## ordered Ta0.5Nb0.5P [No. 44], (100) facet, 6.6 Å thick film
DFT (PBEsol) results
workfunction: 4.71 eV

## PtPd, (100)-oriented slab, t_film ≈ 9 Å, surface ∥ parent {111}_cubic
PW91 results
workfunction: 5.49 eV

## HfSi2 (hafnium disilicide), (110)-oriented slab, ≈11 Å thick, Hf → Nb substitution at the outermost Hf sites
r2SCAN+D3(BJ)-ATM+SOC results
workfunction: 3.74 eV

## CoNiSi4 [No. 12], (100) facet, 18.5 Å thick film
DFT (PBE) results
workfunction: 4.89 eV

## ZrBeSi [No. 194], (11-20) facet, 9.3 Å thick film
DFT-LDA results
workfunction: 4.43 eV

## CuZnS2 [P3m1], (11-20) surface, 9.4 Å film
r2SCAN meta-GGA results
workfunction: 6.02 eV

## CoAuAl3 [No. 156], (11-20) facet, 8.2 Å thick film
DFT-LDA results
workfunction: 4.86 eV

## C49-titanium disilicide, (001) facet, 5.4 Å thick film
DFT-LDA results
workfunction: 4.67 eV
lab value: TiSi2 (Fddd): work function = 4 eV

## HfPtS2Te2, nanosheet
DFT (PBE) results
remark: doubtful
workfunction: 4.46 eV

## In (indium metal) [No. 194], (10-10) facet, 5.7 Å thick film
PBE+rVV10L results
workfunction: 4.10 eV
lab value: In (I4/mmm): work function = 4.2 eV (clean surface in vacuum)

## Pd (palladium) [No. 227], (001) facet, 4.8 Å thick film
r2SCAN meta-GGA results
workfunction: 4.88 eV
lab value: Pd (fcc, Fm-3m): work function = 4.97 eV (photoelectric)

## Fe (elemental iron) [No. 225], (111) facet, 3.9 Å thick film
DFT-LDA results
remark: doubtful
workfunction: 5.06 eV
lab value: Fe (Im-3m): work function = 4.81 eV ((111) face)

## TaWSi4 [C2/m], (100) surface, 4.0 Å film
DFT (PBE) results
workfunction: 4.44 eV

## Sc2TaNbN4 [No. 187], (11-20) facet, 6.2 Å thick film
DFT (PBE) results
workfunction: 3.34 eV

## CuSnO2 [P4mm], sheet, 2 layers
DFT-LDA results
remark: doubtful
workfunction: 5.41 eV

## ZrSeTe [No. 156], nanosheet, layer count 3
BLYP results
remark: doubtful
workfunction: 4.62 eV

## Nb2CN [No. 44], (100) facet, 9.0 Å thick film
r2SCAN meta-GGA results
workfunction: 4.01 eV

## AuInSn [No. 166], (10-11) facet, 8.0 Å thick film
PBE+D3 results
workfunction: 4.10 eV

## α-Ti [P63/mmc], (0001) surface, 4.6 Å film
r2SCAN meta-GGA results
workfunction: 4.34 eV
lab value: work function = 4.45 eV (hcp, (0001) face)

## TiOCl (titanium(III) oxide chloride) [No. 59], nanosheet, layer count 2
DFT-LDA results
remark: doubtful
workfunction: 5.39 eV

## Au [Fm-3m], (111) surface, 9.5 Å film
DFT (PBEsol) results
workfunction: 5.28 eV
lab value: work function = 5.31 eV (fcc, (111) face)

## YInN2 [No. 141], (001) facet, 7.0 Å thick film
rVV10 results
workfunction: 4.21 eV

## ordered Mg0.5Zn0.5O [No. 65], (010) facet, 3.9 Å thick film
DFT (PBE) results
workfunction: 4.81 eV

## Th2S3-type dititanium trioxide [No. 62], (100) facet, 15.6 Å thick film
LDA+U results
workfunction: 5.23 eV
lab value: Ti2O3 (R-3c): work function = 3.9 eV (single crystal, (10-12) face, UHV cleaved)